Within r²SCAN, TiTaMo2 (space group P4/mmm) is found to have a calculated band gap of 0.00 eV.
ZrLi2Cs2Te4 (space group C222, no. 21) was studied in r2SCAN+rVV10, where its electron density of states mass equals 2.2 m_e, its effective density of conduction states at 300 K equals 8e+19 per cm³, its distance to the next conduction band equals 0.09 eV, its hole mass equals 0.78 m_e, its hole density of states mass equals 0.76 m_e and its effective density of valence states at 300 K equals 1.7e+19 per cm³.
Hf6N5 (space group C2/m, no. 12) was studied in r²SCAN, where its mean Bader charge (Hf) equals 1.68 e and its mean Bader charge (N) equals -2.02 e.
Within r²SCAN, Y8BSe4S3 (space group R-3m, no. 166) is found to have an interband ε2 (3 eV) of 3.1 and an interband ε2 (5 eV) of 6.2.
CdLiCsP2O7 (space group Pmc21, no. 26) was studied in r²SCAN, where its hole mass (along c) equals 5.7 m_e and its hole mass (along b) equals 14 m_e.
MnCrB (space group Fddd, no. 70) was studied in r²SCAN, where its mean Bader charge (Cr) equals 0.57 e, its mean Bader charge (Mn) equals 0.41 e and its mean Bader charge (B) equals -0.98 e.
Ta4ZnGeC2 (space group P-6m2) was studied in r²SCAN, where its energy of formation equals -0.47 eV/atom.
Within r²SCAN, rocksalt MnN (space group Fm-3m, no. 225) is found to have an interband ε2 (3 eV) of 7.9 and an interband ε2 (5 eV) of 6.8.
Within r²SCAN, La3Ni2Sn3 (space group Cmcm) is found to have an energy of formation of -0.70 eV/atom.
Within r2SCAN+rVV10, Sr2K3Cl7 (space group I4/mmm, no. 139) is found to have a distance to the next valence band of 0.00 eV.
TlPb2BrCl4 (space group C2/m) was studied in r2SCAN+rVV10 shifted to the HSE06 gap, where its refractive index at 589 nm (at 15° from c) equals 2.22, its refractive index at 589 nm (along b) equals 2.32 and its refractive index at 589 nm (at 35° from a) equals 2.33.
Within r2SCAN+rVV10, PuCl3 (space group R-3, no. 148) is found to have a volume of 32.0 Å³/atom. Experimentally, PuCl3 (P63/m) has a volume of 24.99 Å³/atom (diffraction).